{"formula": "SrAgO2", "sg": "P4/mmm", "xc": "r2SCAN", "length of lattice vector a [Å]": 4.202, "c lattice constant [Å]": 3.367, "theoretical density [g/cm3]": 6.355, "mean nearest-neighbor separation [Å]": 2.249}
{"formula": "HfSeTe", "sg": "Immm", "case": "4.5 GPa", "xc": "rVV10", "length of lattice vector a [Å]": 3.924, "b [Å]": 7.369, "c lattice constant [Å]": 13.11, "theoretical density [g/cm3]": 6.747, "mean nearest-neighbor separation [Å]": 2.596, "mean Hf-site bond distance (CN = 4) [Å]": 2.627}
{"formula": "Ba5Ga5Sn", "sg": "P-6m2", "xc": "r2SCAN", "length of lattice vector a [Å]": 6.065, "c lattice constant [Å]": 10.82, "theoretical density [g/cm3]": 5.561, "mean nearest-neighbor separation [Å]": 3.122, "minimum first-shell distance around Ba [Å]": 3.502, "maximum distance from Ba to its first-shell neighbors [Å]": 4.434, "expt.": "a = 5.995, c = 10.86 Å (diffraction)"}
{"formula": "W2TiVO8", "sg": "Cmmm", "xc": "r2SCAN", "remark": "not the ground state", "length of lattice vector a [Å]": 6.587, "b [Å]": 6.803, "c lattice constant [Å]": 5.735, "theoretical density [g/cm3]": 7.682, "mean nearest-neighbor separation [Å]": 1.951}
{"formula": "FeAgO4", "sg": "I-4", "xc": "r2SCAN", "length of lattice vector a [Å]": 6.085, "c lattice constant [Å]": 4.542, "theoretical density [g/cm3]": 4.497, "mean nearest-neighbor separation [Å]": 1.717}
{"formula": "In4Bi", "sg": "P-3m1", "xc": "PBEsol", "length of lattice vector a [Å]": 3.418, "c lattice constant [Å]": 13.19, "theoretical density [g/cm3]": 8.312, "mean nearest-neighbor separation [Å]": 3.268}
{"formula": "Zn3HgSe4", "sg": "Pmm2", "case": "Pmm2 order", "xc": "HSE06", "length of lattice vector a [Å]": 4.099, "b [Å]": 8.228, "c lattice constant [Å]": 5.827, "theoretical density [g/cm3]": 6.021, "mean nearest-neighbor separation [Å]": 2.492}
{"formula": "TaSe5", "sg": "Cmcm", "case": "-0.5% (100) biaxial strain", "xc": "r2SCAN+D3(BJ)", "length of lattice vector a [Å]": 3.524, "b [Å]": 13.38, "c lattice constant [Å]": 12.48, "theoretical density [g/cm3]": 6.500, "mean nearest-neighbor separation [Å]": 2.521, "minimum first-shell distance around Ta [Å]": 2.606}
{"formula": "Sc3YN2", "sg": "P63/mmc", "case": "6 GPa", "xc": "r2SCAN", "length of lattice vector a [Å]": 3.193, "c lattice constant [Å]": 21.72, "theoretical density [g/cm3]": 4.361, "mean nearest-neighbor separation [Å]": 2.366, "minimum first-shell distance around Sc [Å]": 2.184, "maximum distance from Sc to its first-shell neighbors [Å]": 2.267}
{"formula": "C9H3BCl4F2N2", "sg": "P-1", "xc": "r2SCAN+D3(BJ)", "length of lattice vector a [Å]": 7.588, "b [Å]": 8.143, "c lattice constant [Å]": 11.15, "theoretical density [g/cm3]": 1.915, "mean nearest-neighbor separation [Å]": 1.351, "minimum first-shell distance around N [Å]": 1.339, "expt.": "a = 7.629, b = 8.181, c = 11.203 Å (single crystal, 90 K, single-crystal X-ray diffraction, on the paper's own axes)"}
{"formula": "LaPd2Ga", "sg": "P63/mmc", "xc": "r2SCAN", "length of lattice vector a [Å]": 4.449, "c lattice constant [Å]": 9.592, "theoretical density [g/cm3]": 8.513, "mean nearest-neighbor separation [Å]": 2.749}
{"formula": "Ba3Ga2Ge2", "sg": "Immm", "xc": "r2SCAN", "length of lattice vector a [Å]": 4.336, "b [Å]": 5.086, "c lattice constant [Å]": 19.80, "theoretical density [g/cm3]": 5.300, "mean nearest-neighbor separation [Å]": 2.947}
{"formula": "BiN2F5", "sg": "Immm", "case": "-1.5% (100) biaxial strain", "xc": "HSE06+D3", "length of lattice vector a [Å]": 4.276, "b [Å]": 7.518, "c lattice constant [Å]": 8.889, "theoretical density [g/cm3]": 3.858, "mean nearest-neighbor separation [Å]": 1.765, "minimum first-shell distance around Bi [Å]": 1.956}
{"formula": "Al6PSb5", "sg": "Pmmm", "case": "1.5 GPa", "xc": "r2SCAN", "length of lattice vector a [Å]": 3.185, "b [Å]": 7.143, "c lattice constant [Å]": 10.79, "theoretical density [g/cm3]": 5.423, "mean nearest-neighbor separation [Å]": 2.850, "minimum first-shell distance around P [Å]": 2.600}
{"formula": "ordered Al0.75Ga0.25O", "sg": "C2", "case": "-1% (001) biaxial strain", "xc": "HSE06", "length of lattice vector a [Å]": 4.945, "b [Å]": 8.208, "c lattice constant [Å]": 5.005, "theoretical density [g/cm3]": 3.540, "mean nearest-neighbor separation [Å]": 1.885, "minimum first-shell distance around Al [Å]": 1.846}
{"formula": "tetragonal scheelite BiVO4", "sg": "I41/a", "case": "-1% uniaxial strain along [001]", "xc": "HSE06", "length of lattice vector a [Å]": 5.125, "c lattice constant [Å]": 11.52, "theoretical density [g/cm3]": 7.113, "mean nearest-neighbor separation [Å]": 1.831, "minimum first-shell distance around O [Å]": 1.710, "maximum distance from O to its first-shell neighbors [Å]": 1.710, "expt.": "unstrained BiVO4 (pucherite, Pbcn): density = 6.57 g/cm³ (calculated from X-ray cell); unstrained BiVO4 (tetragonal scheelite type, I41/a): a = 5.147, c = 11.722 Å"}
{"formula": "LiCo2SbSe4", "sg": "I-42m", "case": "-0.5% (001) biaxial strain", "xc": "r2SCAN", "length of lattice vector a [Å]": 5.435, "c lattice constant [Å]": 12.00, "theoretical density [g/cm3]": 5.271, "mean nearest-neighbor separation [Å]": 2.361, "minimum first-shell distance around Sb [Å]": 2.711, "maximum distance from Sb to its first-shell neighbors [Å]": 2.711}
{"formula": "Ni5In", "sg": "Cmmm", "case": "ferromagnetic (100) planes stacked antiferromagnetically", "xc": "PBEsol", "length of lattice vector a [Å]": 3.629, "b [Å]": 10.69, "c lattice constant [Å]": 3.630, "theoretical density [g/cm3]": 9.628, "mean nearest-neighbor separation [Å]": 2.467}
{"formula": "MgPd4Zn2Ga", "sg": "Cmmm", "case": "4 GPa", "xc": "r2SCAN", "length of lattice vector a [Å]": 5.750, "b [Å]": 17.32, "c lattice constant [Å]": 6.789, "theoretical density [g/cm3]": 9.587, "mean nearest-neighbor separation [Å]": 2.629, "minimum first-shell distance around Zn [Å]": 2.633}
{"formula": "Hf2Te", "sg": "C2/m", "case": "+1% (001) biaxial strain", "xc": "r2SCAN", "length of lattice vector a [Å]": 15.39, "b [Å]": 3.789, "c lattice constant [Å]": 10.03, "theoretical density [g/cm3]": 11.01, "mean nearest-neighbor separation [Å]": 2.932, "minimum first-shell distance around Hf [Å]": 2.897}
{"formula": "Ba2MgS2Br2", "sg": "I4/mmm", "xc": "HSE06", "length of lattice vector a [Å]": 4.962, "c lattice constant [Å]": 16.67, "theoretical density [g/cm3]": 4.232, "mean nearest-neighbor separation [Å]": 2.826, "minimum first-shell distance around Mg [Å]": 2.481, "maximum distance from Mg to its first-shell neighbors [Å]": 2.481}
{"formula": "ZrMo2SiC4", "sg": "P3m1", "case": "+0.5% (11-20) biaxial strain", "xc": "r2SCAN", "length of lattice vector a [Å]": 3.440, "c lattice constant [Å]": 10.19, "theoretical density [g/cm3]": 5.740, "mean nearest-neighbor separation [Å]": 1.987, "minimum first-shell distance around Zr [Å]": 2.140, "maximum distance from Zr to its first-shell neighbors [Å]": 2.369}
{"formula": "CdRuNi2C", "sg": "P4/mmm", "xc": "r2SCAN", "length of lattice vector a [Å]": 3.888, "c lattice constant [Å]": 3.970, "theoretical density [g/cm3]": 9.487, "mean nearest-neighbor separation [Å]": 2.113, "minimum first-shell distance around Cd [Å]": 2.749, "maximum distance from Cd to its first-shell neighbors [Å]": 2.778}
{"formula": "CaSc2O4", "sg": "Pnma", "case": "+1.5% axial strain in the [010] direction", "xc": "r2SCAN", "length of lattice vector a [Å]": 9.430, "b [Å]": 3.194, "c lattice constant [Å]": 11.09, "theoretical density [g/cm3]": 3.857, "mean nearest-neighbor separation [Å]": 2.144, "minimum first-shell distance around Ca [Å]": 2.430, "expt.": "CaSc2O4 (Pnma): a = 9.453, b = 3.141, c = 11.123 Å (diffraction, on the paper's own axes); unstrained CaSc2O4 (Pnma): density = 3.89 g/cm³"}
{"formula": "Hf4ZrS8Te2", "sg": "C2/m", "case": "1.5 GPa", "xc": "r2SCAN+D3(BJ)", "length of lattice vector a [Å]": 22.14, "b [Å]": 3.669, "c lattice constant [Å]": 8.923, "theoretical density [g/cm3]": 6.243, "mean nearest-neighbor separation [Å]": 2.552, "minimum first-shell distance around Te [Å]": 2.847}
{"formula": "C10H12N2", "sg": "P21/c", "case": "2 GPa", "xc": "r2SCAN+D3(BJ)", "length of lattice vector a [Å]": 4.818, "b [Å]": 6.886, "c lattice constant [Å]": 10.96, "theoretical density [g/cm3]": 1.470, "mean nearest-neighbor separation [Å]": 1.093, "minimum first-shell distance around H [Å]": 1.014}
{"formula": "Nb2SnReSe8", "sg": "Cm", "case": "+0.75% uniaxial strain along [010]", "xc": "r2SCAN+rVV10", "length of lattice vector a [Å]": 13.01, "b [Å]": 3.470, "c lattice constant [Å]": 12.31, "theoretical density [g/cm3]": 6.800, "mean nearest-neighbor separation [Å]": 2.578, "minimum first-shell distance around Se [Å]": 2.504}
{"formula": "K4Ta3NbO12", "sg": "Im-3m", "xc": "HSE06", "length of lattice vector a [Å]": 7.972, "theoretical density [g/cm3]": 6.451, "mean nearest-neighbor separation [Å]": 2.157, "minimum first-shell distance around O [Å]": 1.990, "maximum distance from O to its first-shell neighbors [Å]": 1.996}
{"formula": "CdS", "sg": "R3m", "xc": "r2SCAN", "length of lattice vector a [Å]": 4.166, "c lattice constant [Å]": 50.83, "theoretical density [g/cm3]": 4.710, "mean nearest-neighbor separation [Å]": 2.547, "expt.": "CdS (wurtzite, zincblende): density = 4.82 g/cm³ (300 K)"}
{"formula": "HfSiC2", "sg": "R3m", "case": "+0.75% axial strain in the [0001] direction", "xc": "r2SCAN", "length of lattice vector a [Å]": 3.295, "c lattice constant [Å]": 67.00, "theoretical density [g/cm3]": 7.293, "mean nearest-neighbor separation [Å]": 1.986, "minimum first-shell distance around Si [Å]": 1.885, "maximum distance from Si to its first-shell neighbors [Å]": 1.997}
{"formula": "Ba2AgLiTe2F2", "sg": "P-4m2", "xc": "r2SCAN", "length of lattice vector a [Å]": 4.537, "c lattice constant [Å]": 9.664, "theoretical density [g/cm3]": 5.699, "mean nearest-neighbor separation [Å]": 2.759, "minimum first-shell distance around Te [Å]": 2.847, "maximum distance from Te to its first-shell neighbors [Å]": 2.847}
{"formula": "Ir5Co", "sg": "C2/m", "case": "spins parallel", "xc": "PBEsol", "length of lattice vector a [Å]": 11.60, "b [Å]": 2.690, "c lattice constant [Å]": 5.348, "theoretical density [g/cm3]": 20.86, "mean nearest-neighbor separation [Å]": 2.635}